Computed values

When GeBiTe3 [R-3, No. 148] (+4.5% uniaxial strain along [1-100]) is calculated with DD-r²SCANH, the theoretical electronic band gap is 0.69 eV.
We ran AM05 on Cd2Zn4SeS5 [P1, No. 1] (+2% uniaxial strain along [001]) and found that its theoretical electronic band gap is 1.44 eV.
When BaRuIn3 [Pm-3m] is calculated with PBEsol+DMFT, the largest paramagnetic-state d-shell local moment at long times is 0.132 μB, the largest instantaneous d-electron local moment is 1.449 μB and the m*/m_band is 1.081.
We ran PBEsol on HSE06 bands + SOC on ScSbO4 [Cmmm, No. 65] and found that its directionally averaged electron mobility at 300 K is 222.9 cm2/V·s.
When GeC [Iba2] is calculated with DFT-r2SCAN, the a-axis length is 5.683 angstrom, the unit-cell parameter b is 5.706 angstrom, the unit-cell parameter c is 5.704 angstrom, the density ρ is 6.080 g/cm3 and the mean nearest-neighbour (NN) spacing is 1.760 angstrom.
When W3Te [Pm-3n, No. 223] is calculated with DFT-HSE06 (remark: doubtful: it includes the strain energy of another functional's geometry), the ΔE_f is 0.87 eV/atom.
We ran DFT-r2SCAN on Ti6SnTe2 [P-62m] and found that its ΔE_f is -0.40 eV/atom.
We ran DFT-r2SCAN on HfTiSi [P4/nmm, No. 129] (+2.4% uniaxial strain along [110]) and found that its a-axis length is 3.798 angstrom, its unit-cell parameter c is 7.220 angstrom, its density ρ is 8.115 g/cm3, its mean nearest-neighbour (NN) spacing is 2.686 angstrom, its smallest first-neighbour distance of hafnium is 2.739 angstrom and its longest Hf–neighbour distance in the first coordination sphere is 2.811 angstrom.
We ran PET-OMat-S (machine-learned potential) on GaAl6As7 [R3m, No. 160] and found that its bulk modulus is 66 GPa.
We ran DFT-r2SCAN on CdTe (+2% biaxial strain in the (111) plane) and found that its a-axis length is 6.612 angstrom, its density ρ is 5.520 g/cm3, its mean nearest-neighbour (NN) spacing is 2.846 angstrom, its smallest first-neighbour distance of tellurium is 2.846 angstrom, its longest Te–neighbour distance in the first coordination sphere is 2.869 angstrom and its relative change in the (111) interplanar spacing is -1.598 %. In experiments on unstrained CdTe (F-43m), a = 6.477 Å and the density is 5.854 g/cm³ (given as specific gravity).
When W2Mo2Al3Pt [Cmm2, No. 35] (on the lattice of W2Mo2Ir3Pt) is calculated with DFT-HSE06, the D(E) averaged from about 0.2 eV below to about 0.2 eV above E_F is 0.402 states/eV per atom.
When TiMo2 [Cmme, No. 67] is calculated with DFT-r2SCAN, the D(E) averaged from about 0.2 eV below to about 0.2 eV above E_F is 1.153 states/eV per atom, the directionally averaged bare plasma frequency is 5.663 eV and the direction-averaged ρλ is 7.275 10⁻¹⁶ Ω m².
We ran DFT-PBEsol on BaMgAgBi [F-43m, No. 216] and found that its average volume per atom is 28.5 Å3/atom.
We ran DFT-r2SCAN on BaMoN2 [P4/nmm, No. 129] and found that its D(E) averaged from about 0.2 eV below to about 0.2 eV above E_F is 0.940 states/eV per atom.
When Pb2SSe2Te [P3m1, No. 156] is calculated with r²SCAN+rVV10, the D(E) averaged from about 0.2 eV below to about 0.2 eV above E_F is 0.175 states/eV per atom.
When CaAlGaSe4 [Ama2, No. 40] is calculated with DFT-PBEsol, the bulk modulus is 38 GPa.
We ran DFT-PBEsol on ZnHfN2 [I-42d, No. 122] (+1.6% biaxial strain in the (001) plane) and found that its minimum optical phonon frequency ω_min at the Γ point (imaginary modes negative) is 136.4 cm-1, its average ε_∞ is 6.896, its directionally averaged long-wavelength refractive index is 2.626 and its optical birefringence (extraordinary minus ordinary) is 0.020.
When ordered Hf0.5Zr0.5Co2 [F-43m, No. 216] is calculated with MACE-MPA-0 (machine-learned potential), the v_L (polycrystal) is 4.833 km s⁻¹, the transverse elastic wave velocity in the polycrystal is 2.156 km s⁻¹ and the Debye temperature from elastic constants is 302.5 K.
We ran DFT-HSE06 on Ti6InGe [P-6m2, No. 187] and found that its D(E) averaged from about 0.2 eV below to about 0.2 eV above E_F is 0.461 states/eV per atom.
We ran DFT (LDA) on Cs2SnHgBr6 [R-3] (remark: doubtful; without LO-TO splitting) and found that its ω_max(Γ) is 161 cm-1.
We ran AM05 on Rb2GeClBr3 [Immm, No. 71] and found that its electron effective mass m* is 0.18 m_e.
When NiAs-type NbS [P63/mmc] (-1% uniaxial strain along [1-100]) is calculated with r²SCAN+SOC, the D(E) averaged from about 0.2 eV below to about 0.2 eV above E_F is 0.644 states/eV per atom, the average Fermi velocity is 5.371 10⁵ m/s, the total energy per atom referenced to zero strain is 0.809 meV/atom and the uniaxial tensile stress (negative in compression) is -1.665 GPa.
We ran DFT-r2SCAN on GaAlO3 [R-3, No. 148] and found that its minimum optical phonon frequency ω_min at the Γ point (imaginary modes negative) is 183.4 cm-1, its lattice thermal conductivity at 300 K, averaged over x, y and z is 16.06 W/(m K), its κ_L perpendicular to c at 300 K is 15.28 W/(m K), its lattice thermal conductivity κ_L along c at 300 K is 17.60 W/(m K) and its average lattice thermal conductivity of the isotopically pure crystal at 300 K is 16.18 W/(m K).
We ran r²SCAN+rVV10 on W2V2SSe7 [P3m1] and found that its theoretical electronic band gap is 0.00 eV.